## 3R-copper indium oxide, +2.4% shear strain between [11-20] and [1-100]
TASK results
theoretical band-gap energy: 1.21 eV

## Ta3Mo (Fm-3m, cubic)
PBEsol results
volume per atom: 16.9 Å³/atom

## Ta2MoWN4 (Amm2)
HSE06 results
theoretical band-gap energy: 0.00 eV

## MoSe3 (Imma)
PET-MAD-S 1.6 (machine-learned potential) results
remark: without LO-TO splitting
highest Γ-point phonon frequency: 294 cm^-1

## Mn2AlPd9 (P-3m1)
PBEsol+SOC results
net magnetic moment μ: 0.70 μ_B/atom

## FeB-type hafnium monosilicide, +1.12% shear strain between [010] and [100]
HSE06 results
average DOS within approximately ±0.2 eV of the Fermi level: 0.170 states/eV per atom
strain-induced change in total energy: 1.050 meV atom⁻¹
τ: 1.765 GPa

## GeO2 (Pa-3)
LAK results
volume per atom: 8.8 Å³/atom
experiment: GeO2 (P42/mnm): volume = 9.26 Å³/atom (diffraction)

## InBiS2 (R3m)
B1WC results
theoretical band-gap energy: 1.40 eV

## ScCo2Cd (C2/m)
r²SCAN+rVV10 results
volume per atom: 15.0 Å³/atom

## Ba2ZrGeO6 (P4/mmm, tetragonal)
vdW-DF3-opt2 results
remark: doubtful
directionally averaged hole effective mass (harmonic mean): 1.206 mₑ

## MnCo2Al (Fm-3m)
r²SCAN+rVV10 results
net magnetic moment μ: 1.03 μ_B/atom
experiment: saturation moment per atom = 1.01 μB (L2_1 Heusler)

## K4AuCl3 (Pm-3m, cubic)
r²SCAN results
volume per atom: 32.7 Å³/atom

## BaSrBi2O2Te3 (Cm)
PBEsol results
remark: doubtful
⟨ε∞⟩: 12.69
isotropically averaged refractive index n(λ → ∞): 3.562

## CdSnAsSb (I2_12_12_1, orthorhombic)
LDA results
volume per atom: 29.9 Å³/atom

## NbIrCu4 (F-43m, cubic)
r²SCAN results
remark: doubtful: the average over energy may be far from the value at the Fermi level itself, and can even change the other way
average DOS within approximately ±0.2 eV of the Fermi level: 0.198 states/eV per atom

## CrB4 (Immm), +0.8% biaxial strain in the (001) plane
HSE06 results
theoretical band-gap energy: 0.00 eV